GGA-PBE run on scotlandite (PbSO3) finished: cell length a = 4.560 Å, unit-cell edge length b = 5.414 Å, unit-cell edge length c = 6.533 Å, density = 6.183 g cm⁻³, average nearest-neighbor distance = 1.759 Å, cell angle beta (conventional cell) = 106.9 deg; vs observed: a = 4.505, b = 5.333, c = 6.405 Å (X-ray diffraction, on the paper's own axes), density = 6.44 g/cm³ (scotlandite, monoclinic, calculated from X-ray cell)
PET-OMAD-S+D3(BJ) (machine-learned potential) run on ordered SnS1.4Se0.6 (#8) (remark: without LO-TO splitting) finished: highest-frequency Γ mode without LO–TO splitting = 321 cm⁻¹
DFT-LDA run on Hg2PI (R3m) (remark: doubtful) finished: DOS near EF (about ±0.2 eV) = 0.073 states/eV per atom
PBE+D3(BJ) run on rhombohedral WS2, isolated sheet, layer count 1 finished: cleavage energy = 0.5 J/m^2
GGA-PBEsol run on CuAgI2 (#156), neutral I monovacancy (VI) (next to 1 Ag and 3 Cu), pure-element reservoirs, 36-atom supercell finished: defect formation enthalpy ΔHf = 3.3 eV
GGA-PBEsol run on ordered CdTe0.25Se0.75 (#215) finished: arithmetic mean of the Voigt and Reuss shear moduli = 14.69 GPa, VRH-averaged elastic modulus E = 40.06 GPa, largest normal-mode wavenumber at the simulation cell's Brillouin-zone center = 177.4 cm⁻¹, formation energy referenced to the F-43m phases of CdTe and CdSe = 10.59 meV per atom, isotropic Poisson ratio (VRH) = 0.364, isotropic aggregate VP = 3.471 km s⁻¹
r2SCAN+D3(BJ) run on ordered MoS0.5Se1.5 (#156), As substitutional on S (AsS), 1 out of 4 finished: cell length a = 3.288 Å, unit-cell edge length c = 12.67 Å, average of the 3 shortest interatomic distances from the doping site = 2.521 Å, relative change in volume per atom = -0.180 %
PET-OMAD-S+D3(BJ) (machine-learned potential) run on ordered InTe0.5Se0.5 (#160), isolated sheet, layer count 1 finished: cleavage energy = 0.5 J/m^2